Simulation summary

At the r2SCAN meta-GGA level, cubic cobalt monosilicide (CoSi) [#216] (remark: doubtful: it includes the strain energy of another functional's geometry) shows a relative energy vs. the P213 polymorph of 994.5 meV/atom.

According to DFT-LDA, wurtzite silicon carbide has a volume of 10.1 Å^3/atom. Experimentally, it has a volume of 10.34 Å³/atom (diffraction).

At the PET-OMat-S (machine-learned potential) level, IrCoNiAl3 [P3m1] shows a bulk modulus K of 178 GPa.

According to r2SCAN meta-GGA, monoclinic niobium pentoxide (Nb2O5) [#10] has a calculated minimum direct band gap of 2.921 eV. Measurements on Nb2O5 (orthorhombic T-phase, Pbam) find a band gap of 3.42 eV (powder, UV-vis spectroscopy).

According to optB86b-vdW, a sheet of TiOCl has a work function φ of 5.31 eV.

According to DFT (PBE), trigonal NbSiC2 [#156] has a second-order elastic constant C33 of 372.8 GPa and a second-order elastic constant C44 of 38.07 GPa.

According to DFT (PBE), rhombohedral ScAlGa2N4 [#160] (under biaxial strain of -0.8% in the (0001) plane) has a strain perpendicular to the (0001) plane of 0.264 %.

According to PBE+U, rhombohedral Na2Mn3InO8 [#166] has a net magnetization of 0.71 μ_B/atom.

At the DFT (PBEsol) level, Sr2YTaO6 [Amm2] shows a formation energy of -3.13 eV/atom.

According to r2SCAN meta-GGA, orthorhombic VSeNbO6 [#46] has a net magnetization of 0.00 μ_B/atom.

According to DFT (PBE), orthorhombic WMoO4 [#65] has a D_calc of 8.467 g cm⁻³, an average nearest-neighbor distance of 1.982 Å, an a-axis lattice constant of 7.022 Å, a unit-cell edge length b of 7.053 Å, a cell length c of 2.723 Å and an average of the 6 shortest interatomic distances from the Mo site of 2.040 Å.

According to r2SCAN meta-GGA, MnNiS2 [R-3m] has a net magnetization of 1.19 μ_B/atom.

At the DFT (PBEsol) level, rock-salt tin telluride (under biaxial strain of -2% in the (110) plane) shows a volume of 30.1 Å^3/atom. As measured, unstrained SnTe (Fm-3m) has a volume of 31.11 Å³/atom (diffraction).

According to DFT (PBEsol), TaNbCo6 [P-6m2] (+3.6% uniaxial strain along [1-100], other dimensions held) (remark: doubtful) has a strain energy of 18.78 meV/atom.

At the MACE-MPA-0 (machine-learned potential) level, triclinic Li2CoTiO4 [#1] (P1 ordered phase) (remark: not the ground state) shows a bulk modulus K of 112 GPa.

At the PET-OMAD-S (machine-learned potential) level, monoclinic dicopper tin trisulfide (Cu2SnS3) [#8] (Cm ordered phase) shows a volume of 19.6 Å^3/atom. In the lab, Cu2SnS3 (Cc) shows a volume of 20.11 Å³/atom (diffraction).

According to MACE-MPA-0 (machine-learned potential), cubic Ni2AuSn [#225] (remark: without LO-TO splitting) has an ω_max(Γ) of 162 cm-1.

At the DFT (PBEsol) level, cementite (iron carbide) shows a net magnetization of 1.24 μ_B/atom. When it is measured, the saturation moment per atom is 1.2 μB (cementite, 291 K, average per Fe atom at 18 C).

At the PBE+U level, orthorhombic CsNaVO3 [#63] shows a volume of 16.4 Å^3/atom.

According to PBE+U, orthorhombic Fe2BiAsO6 [#36] has a maximum atom-resolved spin moment of 3.740 μB.

According to DFT (PBE), rhombohedral Hf6Mn16GeSi6 [#160] has a maximum atom-resolved spin moment of 2.000 μB.

According to DFT (PBEsol), rhombohedral Sc2BiFeO6 [#146] (under biaxial strain of +3% in the (11-20) plane) has a maximum atom-resolved spin moment of 3.926 μB, a strain energy of 12.92 meV/atom and a mean biaxial stress (tension positive) of 5.677 GPa.

At the PET-OMat-S (machine-learned potential) level, Hf8N5 [P-4m2] shows a bulk modulus K of 196 GPa.

At the PET-OMat-S (machine-learned potential) level, CdZn3SO3 [Pm] (+1.5% biaxial strain in the (001) plane) shows a strain energy of 1.853 meV/atom and a mean biaxial stress (tension positive) of 1.356 GPa.